formula, space group, case, method, remark, result, lab value
Sr2AuIn3, Cm, -, PBEsol, -, average volume per atom 27.2 Å^3/atom, -
B3Si, Imma, "B-site Be (site 1 of 4), 1 of 48 replaced", HSE06, doubtful: the cell isn't fully relaxed, theoretical largest spacing between adjacent energy levels near the Fermi level 1.066 eV; theoretical HOMO-LUMO gap 0.443 eV; total spin moment per cell 1 μ_B; max. atomic spin moment ms 0.099 μ_B, undoped B3Si (Imma): band gap = 2.0 eV (diffuse reflectance)
CaCr2B6, Immm, "Cr-site Fe, 1 of 6 replaced", PBEsol, -, a-axis length 3.021 Å; unit cell dimension b 6.470 Å; lattice constant c 8.241 Å; mean dopant–neighbour distance over the 10 closest atoms 2.151 Å; change in average atomic volume -0.629 %, -
Cd4HgSeTe4, I-4, "Te-site P, 1 of 12 replaced", HSE06, doubtful: it includes the strain energy of another functional's geometry, substitutional energy 2.04 eV, -
Sn2HfF8, C2/m, "2D form, 1 layer thick", HISS, -, valence band maximum below the vacuum level 7.66 eV, -
Ti3FeAl3Si2, P31m, "Si-site As, 1 of 6 replaced", rMS-RPBEl, doubtful: it includes the strain energy of another functional's geometry, substitutional energy -0.07 eV, -
YInSe2, R-3m, "Y-site Hf, 1 of 7 replaced", TASK, -, total spin moment per cell 1 μ_B; max. atomic spin moment ms 0.487 μ_B, -
In3Ga3SSe5, -, 2D form, HSE06, -, valence band maximum below the vacuum level 6.28 eV, -